First-principles data

Task: estimate the PBE result for a free-standing 2D crystal of Ta3S5Te (strained +1% along both in-plane axes) (remark: doubtful).
Answer: density of states within about 0.2 eV of the Fermi energy 0.329 states/eV per atom

Q: What does r2SCAN give for tetragonal LaAu2Si2 (I4/mmm, No. 139) (-1% (001) biaxial strain)?
A: The density of states within about 0.2 eV of the Fermi energy is 0.252 states/eV per atom, the strain energy per atom is 2.038 meV per atom and the avg. in-plane stress (+ = tension) is -1.722 GPa.

Task: estimate the PBEsol result for orthorhombic TiGeSi (Fdd2, No. 43).
Answer: density of states within about 0.2 eV of the Fermi energy 0.367 states/eV per atom

Q: What does LDA give for CdI2-type NiTe2?
A: The density of states within about 0.2 eV of the Fermi energy is 0.564 states/eV per atom and the ⟨v_F⟩ is 5.761 10⁵ m/s.

Task: estimate the PBE result for cubic CoPt (Pm-3m, No. 221).
Answer: density of states within about 0.2 eV of the Fermi energy 1.625 states/eV per atom, ⟨v_F⟩ 2.536 10⁵ m/s, near-E_F spin polarization -86.49 % and highest spin magnetic moment among all atomic sites 1.967 μ_B
In the lab, CoPt (P4/mmm) shows an ordered moment of 1.7 μB (powder, for Co, neutron diffraction).

Task: estimate the PBEsol result for rhombohedral PtCoOSe (R3m, No. 160) (+1.6% equibiaxial strain in (0001), other strain components zero) (remark: doubtful).
Answer: density of states within about 0.2 eV of the Fermi energy 0.420 states/eV per atom

Q: What does r2SCAN give for ZrMoMn2Ru4 (R-3m)?
A: The density of states within about 0.2 eV of the Fermi energy is 0.623 states/eV per atom, the near-E_F spin polarization is 67.38 % and the highest spin magnetic moment among all atomic sites is 3.740 μ_B.

Q: What does r2SCAN give for tetragonal SrPd2Ge2 (I4/mmm, No. 139) (using the SrNi2Ge2 cell parameters)?
A: The density of states within about 0.2 eV of the Fermi energy is 0.563 states/eV per atom.